{"compound": "PbSb2O6", "space_group": "P-31m", "system": "(11-20) surface, 10.8 Å film", "method": "DFT-PBE", "ionization energy [eV]": 7.21}
{"compound": "ordered Hf₀.₂₅Zr₀.₇₅S₃", "system": "two-dimensional crystal", "method": "vdW-DF2", "E_vac − E_CBM [eV]": 5.07}
{"compound": "ZrHfY₂O₇", "space_group": "Imma", "method": "DFT-PBE", "density [g cm⁻³]": 6.373, "average nearest-neighbour interatomic distance [Å]": 2.132, "cell parameter a [Å]": 7.436, "unit-cell parameter b [Å]": 7.450, "unit cell dimension c [Å]": 10.53, "mean Hf–neighbor distance (6 nearest neighbors) [Å]": 2.073}
{"compound": "MnP", "system": "(100) film, about 10 Å thick, with B for the outermost P", "method": "DFT (r2SCAN)", "mean density of states in a window of roughly ±0.2 eV centred on EF [states/eV per atom]": 0.541, "spin polarization ratio near the Fermi energy [%]": -8.79, "maximum local spin moment [Bohr magnetons]": 2.366}
{"compound": "fluorite-type CoSi2", "space_group": "Fm-3m", "method": "DFT-PBE", "remark": "doubtful: it includes the strain energy of another functional's geometry", "formation enthalpy [eV/atom]": -0.46, "experimental value": "formation enthalpy -98.7 kJ/mol (powder, 298 K, Knudsen effusion mass spectrometry)"}
{"compound": "InGaN2", "space_group": "P-4m2", "system": "neutral Ga-on-In antisite, 32-atom cell, from the pure elements", "method": "DFT-PBE", "defect formation enthalpy ΔHf [eV]": -1.08}
{"compound": "EuZn2As2", "space_group": "P-3m1", "method": "PBE+D3(BJ)+U", "calculated energy band gap [eV]": 0.00, "experimental value": "band gap 1.12 eV (roughly, a direct gap, at 300 K, by infrared reflectivity and transmission, on a single crystal)"}
{"compound": "Co₃Li₄OF₈", "space_group": "Cm", "system": "neutral fluorine-site vacancy (VF) (site 6 of 8), 48-atom supercell, referenced to the pure elements", "method": "DFT (r2SCAN)", "remark": "doubtful: it includes the strain energy of another functional's geometry", "defect formation enthalpy ΔHf [eV]": 5.17}